Calculated properties

Within r²SCAN+SOC, rhombohedral PbGeSi8 (space group R3m, rhombohedral) is found to have a DOS within ~0.2 eV of E_F of 0.092 states/eV per atom.
Within HSE, tetragonal Hf2Ti2BiSb (space group I4mm, tetragonal) is found to have a calculated bandgap of 0.00 eV.
Within optB88-vdW+SOC, Mn2As (space group P4/nmm) is found to have a net magnetization of 1.92 μB per atom.
Within r²SCAN, tetragonal KBiHf2O6 (space group P4mm, tetragonal) is found to have a lowest zone-centre optic mode frequency (negative when imaginary) of -48.57 cm⁻¹.
Within DFT-LDA, tetragonal Na2SrSiO4 (space group I-42m, tetragonal) is found to have a formation energy per atom of -2.83 eV per atom.
Within MACE-MPA-0 (machine-learned potential), Cs2HOCl (space group P21/m) is found to have a formation energy per atom of -1.68 eV per atom.
cubic NaAu3HfTe4 (space group P-43m, cubic) was studied in r²SCAN, where its formation energy per atom equals -0.51 eV per atom.
tetragonal CuAl3P2Se2 (space group P-4m2, tetragonal) ((001) in-plane biaxial strain of +1%) was studied in HSE, where its calculated bandgap equals 1.92 eV.
As measured, WO3 (P21/c) at ambient pressure has a volume of 13.24 Å³/atom (diffraction). Within r²SCAN, orthorhombic WO3 (space group Pbcn, orthorhombic) (pressure: 6 GPa) is found to have a mean atomic volume of 12.4 Å³/atom.
orthorhombic Sc2GaN3 (space group Immm, orthorhombic) was studied in GGA-PBEsol, where its mean atomic volume equals 10.6 Å³/atom.
Within B1WC, orthorhombic MgGeZn2O4 (space group Pmm2, orthorhombic) (constrained to the MgSnZn2O4 lattice) is found to have a calculated lowest direct bandgap of 3.291 eV.
Within HSE, tetragonal Pt3Au (space group P4/mmm, tetragonal) is found to have a calculated bandgap of 0.00 eV.